## NbSe2 (P63/mmc), -2% biaxial strain in the (0001) plane
v2-sregTM results
electronic DOS in a window of about ±0.4 eV centered on the Fermi energy: 0.592 states/eV per atom

## tetragonal Ti4FeRh (No. 123)
r²SCAN results
mean atomic volume: 14.7 Å³ per atom

## triclinic C6F8O4 (No. 2), pressure: 3 GPa
r2SCAN+D3(BJ) results
lowest optical-branch frequency at the BZ center (negative for an imaginary mode): 71.29 cm⁻¹

## orthorhombic Zn2GaGe (No. 51)
MACE-MPA-0 (machine-learned potential) results
remark: doubtful: it relaxed to a cell whose proportions differ from the given one's by over 8%; without LO-TO splitting
maximum zone-center phonon frequency (no LO-TO splitting): 153 cm⁻¹

## monoclinic In2AlP3 (No. 12), (001) plane strained biaxially by +1.5%
HSE06 results
calculated bandgap energy: 0.00 eV

## orthorhombic Rb2PbSb2 (No. 72)
LDA results
mean atomic volume: 41.4 Å³ per atom

## In4AlP4Sb (Imm2), on the lattice of In4AlAs4Sb
HSE06 results
calculated bandgap energy: 0.60 eV

## monoclinic Mo3VSe4Te4 (No. 6)
PBEsol+DMFT results
largest persistent d-electron local moment in the paramagnet: 0.446 Bohr magnetons
largest instantaneous d-shell magnetic moment: 1.902 Bohr magnetons
mass enhancement factor: 1.288

## fluorite CaF2
r²SCAN results
mh* (harmonic average over directions): 2.002 mₑ

## cubic Cr6NiPt (No. 200)
PET-OMat-S (machine-learned potential) results
lowest optical-branch frequency at the BZ center (negative for an imaginary mode): 101.6 cm⁻¹

## θ-Al2O3 (No. 12), uniaxially strained by +3.6% along [100]
BEEF-vdW results
mean atomic volume: 9.8 Å³ per atom
experiment: unstrained Al2O3 (C2/m): volume 9.37 Å³/atom (diffraction)

## Cs5CoSO2 (P4/mmm)
PET-OMat-S (machine-learned potential) results
lowest optical-branch frequency at the BZ center (negative for an imaginary mode): -130.5 cm⁻¹